Calculations on orthorhombic La3Se2S [Immm] with GGA-PBEsol yield a density of states within about 0.2 eV of the Fermi level of 0.579 states/eV per atom. With r²SCAN, we obtain for orthorhombic PtSn4 [Ccce] (-0.5% uniaxial strain along [100]) a density of states within about 0.2 eV of the Fermi level of 0.288 states/eV per atom, an energy relative to the unstrained cell of 0.225 meV/atom and a uniaxial stress, positive in tension of -0.590 GPa. Calculations on tetragonal TmMn2Sn2 [I4/mmm] (on the lattice of TmMn2Ge2) with SCAN+rVV10 yield a density of states within about 0.2 eV of the Fermi level of 0.821 states/eV per atom, a spin polarisation near the Fermi level of -65.74 % and a largest spin moment on one atom of 2.317 μB. Calculations on L10 FePt [P4/mmm] (+1.5% shear strain between [110] and [001]) with revTPSS yield a density of states within about 0.2 eV of the Fermi level of 0.618 states/eV per atom, a mean Fermi velocity of 5.295 10⁵ m/s, a spin polarisation near the Fermi level of -39.02 %, a largest spin moment on one atom of 2.920 μB, an energy relative to the unstrained cell of 1.242 meV/atom and a shear stress of 1.956 GPa. Experiment gives FePt (P4/mmm) an ordered moment of 2.8 μB (for Fe, by neutron diffraction, on a bulk sample). With HSE06, we obtain for tetragonal SrNi2SiGe [I4mm] a density of states within about 0.2 eV of the Fermi level of 0.415 states/eV per atom, a shear modulus (Hill average) of 41.53 GPa, a Young's modulus (Hill average) of 102.4 GPa, an elastic constant C11 of 179.2 GPa, an elastic constant C12 of 13.24 GPa and an elastic constant C13 of 34.92 GPa. With r²SCAN+SOC, we obtain for tetragonal Cu5Hg2Al [I4/mmm] a density of states within about 0.2 eV of the Fermi level of 0.244 states/eV per atom. With GGA-PBEsol, we obtain for tetragonal Pd7In [I4/mmm] (-1.5% uniaxial strain along [001]) a density of states within about 0.2 eV of the Fermi level of 1.280 states/eV per atom and a uniaxial stress, positive in tension of -1.286 GPa. With HSE06, we obtain for rhombohedral Ti4IrNi3 [R-3m] (+1.6% biaxial strain in the (0001) plane) a density of states within about 0.2 eV of the Fermi level of 0.834 states/eV per atom, an energy relative to the unstrained cell of 4.714 meV/atom and a mean in-plane stress, positive in tension of 2.889 GPa.